Benchmark for Al4C3 (R-3m)

Lattice constant a. Measurements give 3.33 Å (9R, X-ray diffraction), 3.32 Å (D7_1), 3.338 Å (D7_1) and 3.325 Å (rhombohedral). Calculations give 3.235 Å with PBE+D3(BJ).

Density. Measurements give 2.95 g/cm³ (D71) and 3 g/cm³ (X-ray density, X-ray diffraction). Calculations give 3.309 g/cm³ with PBE+D3(BJ).

Lattice constant c. Experiment gives 24.89 Å (X-ray diffraction) and 24.98 Å (D7_1 type). Calculations give 23.91 Å with PBE+D3(BJ).

Band gap. In the lab it is 2.3 eV (single crystal, optical absorption), 3.0 eV (approximate value) and 2.0 eV (approximate value). Calculations give 0.80 eV with DFT-LDA and 0.93 eV with PBE+D3(BJ).

Volume. In the lab it is 11.42 Å³/atom (diffraction). Calculations give 10.32 Å³/atom with PBE+D3(BJ).